| formula | symmetry | case | theory | remark | result | experiment |
|---|---|---|---|---|---|---|
| Ru: the Ru(0001) surface with 1 F and 2 H added, structure c3e114 | - | - | DFT-r2SCAN | - | energy relative to the starting structure -3.56 eV | - |
| IrLaSi2 | Cmcm | (110) surface | DFT-r2SCAN | - | work function Φ 3.0 eV | - |
| ZrSeS | P2/m | - | r2SCAN+rVV10 | - | magnetic moment 0.0 μB/atom | - |
| BaNaPO4 | P3m1 | - | DFT-r2SCAN | - | magnetic moment 0.0 μB/atom | - |
| junction between calcium and the (110) face of GaP | - | - | DFT-PBEsol | - | log10 DOS at mid-gap 13.93 per eV and cm²; interfacial separation energy 3.00 J m-2 | - |
| Hf2Al2Ba4O11 | P63/mmc | compare: mixture | DFT-PBEsol | - | V_PBEsol 14.28 Å³/atom; formation energy calculated with the PBEsol functional -3.205 eV atom⁻¹ | - |
| NiAcGe2 | I41/amd | (112) surface, NM calculation | DFT-r2SCAN | - | work function Φ 3.6 eV | - |
| α-Zn2V2O7 | C2/c | - | DFT-r2SCAN | - | electronic contribution to the dielectric constant from r2SCAN 4.15 | - |
| BiBrCl6 | C2 | - | vdW-DF3-opt2 | - | calculated minimum direct band gap 1.52 eV | - |
| Na2HfF6 | P-1 | element: F, temperature: 800, vacancies: 0 | PET-MAD, by classical dynamics | an upper limit, from simulated cells that differ widely | base-10 logarithm of the tracer self-diffusion coefficient of fluorine (or an upper bound on it) in the perfect lattice at 800 K, from molecular dynamics with a universal machine-learning potential -6.12 cm²/s; log10 of the F-ion conductivity (or its upper bound) at 800 K in the defect-free crystal from MD with a universal machine-learning potential -1.09 S/cm | - |
| V5Sb4 | I4/m | - | DFT-r2SCAN | - | cell volume per atom 20 Å³/atom | - |
| HfO2: the (−111) surface of monoclinic HfO2 with 5 F and 1 H added, and 2 O removed, structure 73be28 | - | - | PBEsol | - | energy relative to the starting structure -1.82 eV | - |
| BaCsAs | F-43m | - | PBEsol, harmonic | - | PBEsol frequency of the lowest zone-center optical mode (imaginary given as negative) 66 1/cm; PBEsol wavenumber of the highest mode at q = 0 with no LO-TO correction 112 1/cm; lowest phonon frequency at cell-doubling q-points (PBEsol, negative if imaginary) 33 1/cm; largest imaginary phonon frequency from PBEsol (shown as negative, 0 if none) 0 1/cm; PBEsol highest phonon frequency ω_max 136 1/cm; average phonon wavenumber in GGA-PBEsol 74 1/cm | - |
| 8 micron thick silicon with a doping level of 2E14/cm³ and containing Se-Ga centers | - | - | PBE plus HSE06's difference at one k-point, with HSE06 band edges | - | first trap energy level (E_T − E_V) 0.905 eV; depth of the last defect level below the CBM 0.249 eV | - |
| LiSbO3 | Pnna | - | DFT-r2SCAN | - | cell volume per atom 11 Å³/atom | volume 10.78 Å³/atom (diffraction) |
| ZnBiO2Cl | P21/m | - | r2SCAN+D4 | - | mass per unit volume 6.57 g/cm3 | - |
| SnCaCs2Cl6 | Fm-3m | - | DFT-HSE06 | - | calculated bandgap 4.5 eV | - |
| wulfenite (MoPbO4) | - | - | r2SCAN+rVV10 | - | heat of formation -2.0 eV atom⁻¹ | formation enthalpy -1051.9 kJ/mol (wulfenite, 298.15 K) |
| ZIF built from Zn nodes and linkers having F in position 2 and N in positions 4 and 5 | - | - | PBE perturbation theory with r2SCAN-D4 force constants | - | ε_s 1.93 | - |
| WSe2 doped to 10^20.51 cm⁻³ with niobium and grown at 1100 °C with the anion chemical potential a fraction 0.55 of the way from the anion-poor to the anion-rich limit | - | - | HSE06 defect energies in mass action | - | log₁₀(p/cm⁻³) 20.51; solid solubility as log10(atoms/cm³) 21.03; chemical potential excess over saturation -0.347 eV | - |
| SrLuInO4 | Pnma | - | r2SCAN+rVV10 | - | heat of formation -3.0 eV atom⁻¹ | - |
| Mo5SiB2 | I4/mcm | - | r2SCAN+rVV10 | - | cell volume per atom 12 Å³/atom | volume 12.46 Å³/atom (diffraction) |
| Bi2MnO6 | P312 | - | DFT-r2SCAN | - | magnetic moment 0.0 μB/atom | - |
| BiCuCa | P63/mmc | - | DFT-PBE | - | cell volume per atom 25 Å³/atom | - |